DFT results

r2SCAN predicts that zirconium titanium silicide (Zr$_2$Ti$_3$Si$_4$) (Pnma) has a G-modulus of 109 GPa and an E-modulus of 263 GPa.
r2SCAN predicts that alpha-La$_2$S$_3$ has a G-modulus of 35 GPa and an E-modulus of 90 GPa.
r2SCAN+rVV10 gives GdSc$_{22}$AlTe$_{12}$S$_{24}$ (Pmm2) a G-modulus of 33 GPa and an E-modulus of 83 GPa.
r2SCAN predicts that NaHf$_2$TaAl$_{10}$Si (P4/nmm) has a G-modulus of 74 GPa and an E-modulus of 176 GPa.
r2SCAN gives lead zinc aluminum oxide (PbZn$_7$Al$_{16}$O$_{32}$) (P-43m) a G-modulus of 92 GPa and an E-modulus of 241 GPa.
r2SCAN predicts that mercury beryllium selenide (HgBeSe$_2$) (I-42d) has a G-modulus of 29 GPa and an E-modulus of 76 GPa.
r2SCAN+rVV10 predicts that strontium magnesium sulfide (SrMgS$_2$) (R-3m) has a G-modulus of 38 GPa and an E-modulus of 95 GPa.
r2SCAN+rVV10 gives bismuth zinc fluoride (BiZnF$_7$) (Pmma) a G-modulus of 11 GPa and an E-modulus of 29 GPa.
r2SCAN predicts that titanium tin tungsten oxide (Ti$_{15}$Sn$_4$WO$_{40}$) (P-1) has a G-modulus of 101 GPa and an E-modulus of 260 GPa.
r2SCAN predicts that Ac4Bi2MgO4 (I4/mmm) has a G-modulus of 38 GPa and an E-modulus of 96 GPa.
r2SCAN+rVV10 gives barium magnesium telluride (BaMgTe$_2$) (R-3m) a G-modulus of 19 GPa and an E-modulus of 49 GPa.
r2SCAN gives NaY$_{11}$Zr$_3$TcO$_{24}$ (P1) a G-modulus of 54 GPa and an E-modulus of 144 GPa.
r2SCAN gives Ta$_8$Si$_9$As$_7$ (P4mm) a G-modulus of 112 GPa and an E-modulus of 275 GPa.
r2SCAN gives Ca3N2 (C2/m) a G-modulus of 25 GPa and an E-modulus of 66 GPa.
r2SCAN predicts that gadolinium titanium oxide (Gd$_2$TiO$_5$) (Pnma) has a G-modulus of 66 GPa and an E-modulus of 172 GPa.
r2SCAN+U predicts that CoFe$_7$Si$_4$O$_{16}$ (Pc) has a G-modulus of 49 GPa and an E-modulus of 132 GPa.
r2SCAN gives HfZrOs$_2$Ir$_2$Al$_2$ (P-4m2) a G-modulus of 130 GPa and an E-modulus of 331 GPa.
r2SCAN gives titanium carbide (Ti$_9$C$_8$) (R-3) a G-modulus of 184 GPa and an E-modulus of 435 GPa.
r2SCAN gives LiCoP (P4/nmm) a G-modulus of 48 GPa and an E-modulus of 119 GPa.
r2SCAN+rVV10 gives ScGa$_2$As$_2$Te$_2$ (P-3m1) a G-modulus of 15 GPa and an E-modulus of 40 GPa.
r2SCAN gives Li$_2$CuAl$_3$Ge$_6$N$_{12}$ (Pc) a G-modulus of 105 GPa and an E-modulus of 263 GPa.
r2SCAN+rVV10 predicts that Sr$_6$TiSi$_5$O$_{18}$ (C2) has a G-modulus of 42 GPa and an E-modulus of 108 GPa.
r2SCAN+rVV10 predicts that rock-salt NbC (Fm-3m) has a G-modulus of 218 GPa and an E-modulus of 532 GPa. Experimentally, NbC (Fm-3m) has a shear modulus of 200 GPa (cubic, 293 K) and a Young's modulus of 429 GPa (polycrystal, 300 K, nanoindentation).
r2SCAN gives the Co-Rh-Ga-Al compound Co$_2$Rh$_2$Ga$_3$Al (Pn-3m) a G-modulus of 80 GPa and an E-modulus of 209 GPa.
r2SCAN predicts that Al$_{24}$Ge$_5$TcO$_{48}$ (P2/m) has a G-modulus of 107 GPa and an E-modulus of 270 GPa.
r2SCAN+rVV10 gives potassium bismuth telluride (K$_3$BiTe$_3$) (P2$_1$3) a G-modulus of 8 GPa and an E-modulus of 19 GPa.
r2SCAN predicts that titanium zinc nitride (Ti$_4$ZnN$_2$) (Cmcm) has a G-modulus of 124 GPa and an E-modulus of 307 GPa.
r2SCAN gives strontium platinum oxide (Sr$_2$PtO$_4$) (I4$_1$/acd) a G-modulus of 29 GPa and an E-modulus of 82 GPa.
r2SCAN+rVV10 gives magnesium cadmium zinc selenide (MgCd$_2$Zn$_2$Se$_5$) (I-4m2) a G-modulus of 19 GPa and an E-modulus of 52 GPa.
r2SCAN predicts that LiSr$_2$Mg$_2$ScN$_4$ (P2$_1$/m) has a G-modulus of 63 GPa and an E-modulus of 154 GPa.
r2SCAN gives KLiTiSiO$_5$ (P4/nmm) a G-modulus of 57 GPa and an E-modulus of 144 GPa.
r2SCAN+rVV10 predicts that Cs$_6$Li$_5$AlAs$_2$Te$_2$Se$_2$ (Ibam) has a G-modulus of 13 GPa and an E-modulus of 32 GPa.